First-principles data

DFT (PBEsol) run on V3Ge2Sn in #44 (remark: doubtful: it relaxed to a cell whose proportions differ from the given one's by over 8%) finished: V/N = 17.6 Å^3/atom
PET-OMat-S (machine-learned potential) run on rock salt VN finished: largest normal-mode wavenumber at the simulation cell's Brillouin-zone center = 536.3 cm^-1
HSE06 hybrid DFT run on V3Ta2MoC6 in P4mm finished: V/N = 9.9 Å^3/atom
HSE06 hybrid DFT run on ordered Hf0.2Zr0.8Se2 in #164, uniaxially strained by +1% along [11-20] finished: calculated smallest valence-to-conduction band gap at the same k-point = 1.712 eV
DFT-LDA run on OsAlO4 in #14 finished: net magnetization = 0.08 μB per atom
DFT-LDA run on Sn2Pb2S2TeSe in #6 finished: V/N = 26.7 Å^3/atom
WC run on LiLuAg in P-62m finished: electronic density of states near the Fermi level (within about 0.4 eV) = 0.762 states/eV per atom
DFT (PBEsol) run on BaRuIn3 in #221 finished: electronic density of states near the Fermi level (within about 0.2 eV) = 0.608 states/eV per atom, G_H = 32.81 GPa, VRH Young's modulus = 84.88 GPa, elastic modulus C11 = 176.5 GPa, elastic modulus C12 = 14.46 GPa, elastic modulus C44 = 16.03 GPa
MN12-SX run on inverse spinel MgGa2O4 in #74 finished: calculated smallest valence-to-conduction band gap at the same k-point = 4.779 eV
HSE06 hybrid DFT run on HfZrGe2O8 in #8 finished: calculated band gap E_g = 5.53 eV
DFT-LDA run on Ta3Mg in #123 (remark: without LO-TO splitting) finished: top zone-centre optical mode = 297 cm^-1
WC run on InGa5P3Sb3 in #156, (11-20) biaxial strain, ε = -2% finished: calculated band gap E_g = 0.00 eV
DFT-LDA run on Zr4InGa in I422 finished: electronic density of states near the Fermi level (within about 0.2 eV) = 1.039 states/eV per atom
HSE06 hybrid DFT run on Au4Pb4Bi3Sb in #215 finished: E_form = -0.05 eV/atom
MACE-MPA-0 (machine-learned potential) run on LiFeTi2O6 in R3 (remark: not the ground state) finished: lowest optical-branch frequency at the BZ center (negative for an imaginary mode) = 178.6 cm^-1
HSE06 hybrid DFT run on Al4SiC4 in P63mc, +1.5% biaxial strain in the (0001) plane, other dimensions held finished: lowest optical-branch frequency at the BZ center (negative for an imaginary mode) = 84.54 cm^-1
r2SCAN+D3(BJ) run on ordered GaTe0.5Se0.5 in #187, uniaxially strained by +2.4% along [11-20] (remark: without LO-TO splitting) finished: top zone-centre optical mode = 296 cm^-1
PBEsol+D3(BJ) run on hexagonal ZnTe in #186, (11-20) plane strained biaxially by +3%, remaining dimensions unchanged (remark: without LO-TO splitting) finished: top zone-centre optical mode = 184 cm^-1; vs measured: unstrained ZnTe (zinc blende, F-43m): highest zone-centre phonon = 177 cm⁻¹ (single crystal, 300 K, off-resonance Raman)
r2SCAN meta-GGA run on AgCuIn2S4 in #121 (remark: doubtful) finished: lattice thermal conductivity in the c direction at 300 K = 2.639 W/(m K)
DFT (PBEsol) run on Ta2RhRu in #123 finished: in-plane ρ_0 × λ (⊥ c) = 6.021 10⁻¹⁶ Ω m², out-of-plane (c-axis) ρλ product = 8.034 10⁻¹⁶ Ω m², Poisson's ratio ν_H in the Hill approximation = 0.379, polycrystalline P-wave velocity = 4.836 km s⁻¹, polycrystalline shear wave velocity = 2.135 km s⁻¹, elastic-constant Debye temperature T_D = 287.6 K
DFT (PBEsol) run on CdAs2 in #98, (110) biaxial strain, ε = -1.5% finished: strain energy = 4.065 meV per atom, mean in-plane stress (negative in compression) = -1.672 GPa
HSE06 hybrid DFT run on ordered Ga0.2Al0.8P in #82, in the GaAl4As5 lattice finished: calculated band gap E_g = 2.49 eV
HSE06 hybrid DFT run on ScTe in #194 finished: lowest optical-branch frequency at the BZ center (negative for an imaginary mode) = 75.98 cm^-1
GFN1-xTB (tight binding) run on Ga3AlPAs3 in #156, (0001) biaxial strain, ε = +2% (remark: without LO-TO splitting) finished: top zone-centre optical mode = 332 cm^-1